First-principles data

RbCu4S3 (P4/mmm) by DFT (PBEsol) (remark: doubtful) → DOS within ~0.4 eV of EF 0.413 states/eV per atom
TaNbS4 (P63/mmc, No. 194) by rev-vdW-DF2 → DOS within ~0.4 eV of EF 0.544 states/eV per atom
SrPd5 (P6/mmm, No. 191), neutral Pd vacancy (8-fold site), 36-atom cell by DFT (LDA) → DOS within ~0.4 eV of EF 0.825 states/eV per atom
WGeSi (I4mm), neutral Si vacancy, 27-atom cell by PW91 → DOS within ~0.4 eV of EF 0.354 states/eV per atom
Ti2Mo2C3 (R3m, No. 160), neutral Ti vacancy (site 2 of 2), 28-atom cell by LAK → DOS within ~0.4 eV of EF 0.424 states/eV per atom
CsCl-type ZrRu by DFT (PBE) → DOS within ~0.4 eV of EF 0.369 states/eV per atom
Nb2AsP (Imm2, No. 44) by r2SCAN+SOC (remark: doubtful: the average over energy may be far from the value at the Fermi level itself, and can even change the other way) → DOS within ~0.4 eV of EF 0.252 states/eV per atom
Ti2HfCN2 (P3m1, No. 156), neutral Hf vacancy, 24-atom cell by DFT (PBE) → DOS within ~0.4 eV of EF 0.273 states/eV per atom
ZrTiN2 (P2/m, No. 10), N-site O (next to 2 Ti and 4 Zr), 1 in 16 by DFT (r2SCAN) → DOS within ~0.4 eV of EF 0.361 states/eV per atom
fcc Ni by DFT (PBEsol) → DOS within ~0.4 eV of EF 1.522 states/eV per atom, DOS spin polarization near EF -66.33 %, maximum local spin moment 0.636 μ_B, orientationally averaged ρλ figure of merit 3.909 10⁻¹⁶ Ω m²; vs measured: ordered moment 0.6 μB (for Ni, reduced to saturation at 0 K); Ni (Fm-3m): product of resistivity and mean free path 18.3 10⁻¹⁶ Ω m² (film, 295 K, by Fuchs' model, Fuchs-Sondheimer fit of resistivity against thickness)
ZnSnAsSb (R3m, No. 160), neutral As-on-Sn antisite defect, 28-atom cell by DFT (PBEsol) → DOS within ~0.4 eV of EF 0.138 states/eV per atom
HfTiNbN3 (Imm2, No. 44), neutral N vacancy (site 2 of 3), 30-atom cell by DFT (r2SCAN) → DOS within ~0.4 eV of EF 0.397 states/eV per atom